When rhombohedral ZrBi2CaO6 [R-3] is calculated with HISS, the calculated smallest direct gap is 4.648 eV. We ran r2SCAN+D4 on orthorhombic AlInPSb [Pmm2] (P = 1.5 GPa) and found that its calculated smallest direct gap is 0.692 eV. When tetragonal Sc2CaSe4 [I422] is calculated with DFT-LDA, the calculated smallest direct gap is 0.897 eV. When B20 RuGe [P213] is calculated with HSE06 hybrid DFT (remark: doubtful), the calculated smallest direct gap is 0.675 eV. Measurements on RuGe (P213) find a band gap of 0.15 eV (B20 cubic, ceramic, electrical resistivity).